{"compound": "CrBiLaO6", "space_group": "#9", "method": "r2SCAN+U", "highest magnetic moment on any atom [μB]": 1.64, "magnetic polarization J [T]": 0.00, "ferromagnetic stabilization energy relative to the lowest competing magnetic order [meV per magnetic atom]": -11}
{"compound": "Ru2Tc", "space_group": "#63", "method": "r2SCAN", "crystal density [g/cc]": 12.12, "energy relative to the most stable decomposition products [meV/atom]": 9, "cohesive energy of the solid [eV atom⁻¹]": 6.35, "DOS at the Fermi level [per eV per atom]": 0.81}
{"compound": "cubic spinel zinc gallium oxide", "method": "HSE06, on the structure from r2SCAN, of the electrons alone, at long wavelengths", "birefringence Δn calculated with HSE06": 0.000, "n (HSE06)": 1.912, "experimental value": "refractive index = 1.91 (spectroscopic ellipsometry)"}
{"compound": "hexagonal InGaO3", "space_group": "P63/mmc", "method": "r2SCAN+rVV10", "magnetic moment per atom [μ_B/atom]": 0.0}
{"compound": "tetrafluorodiborane(110) slab", "space_group": "#14", "method": "r2SCAN+rVV10", "surface formation energy [J m⁻²]": 0.2}
{"compound": "dialuminum triselenide(110) slab", "space_group": "#9", "method": "r2SCAN", "remark": "may be polar", "surface formation energy [J m⁻²]": 0.4}
{"compound": "RuSmGe", "space_group": "#129", "method": "r2SCAN with the coupling to phonons", "linear specific heat coefficient γ_el (r2SCAN, incl. any SOC correction) [mJ/(mol K²)]": 7.04}
{"compound": "B20 ruthenium monosilicide(210) slab", "method": "r2SCAN", "surface formation energy [J m⁻²]": 2.5}
{"compound": "orthorhombic Ba2SiO4", "space_group": "Pnma", "method": "r2SCAN0", "theoretical band gap E_g [eV]": 7.5}
{"compound": "WNa4O5", "space_group": "#2", "method": "r2SCAN", "magnetic moment per atom [μ_B/atom]": 0.0}
{"compound": "AlCd2AgS4", "space_group": "#31", "system": "temperature: 600, bands: hse06, carriers: electrons, doping: 19", "method": "phonons at Γ and the response to a field (r2SCAN)", "low-frequency dielectric constant used as input to AMSET": 8.4, "polar phonon effective energy ħω_eff [meV]": 35}
{"compound": "MgLu2O4", "space_group": "#63", "method": "r2SCAN", "magnetic moment per atom [μ_B/atom]": 0.0}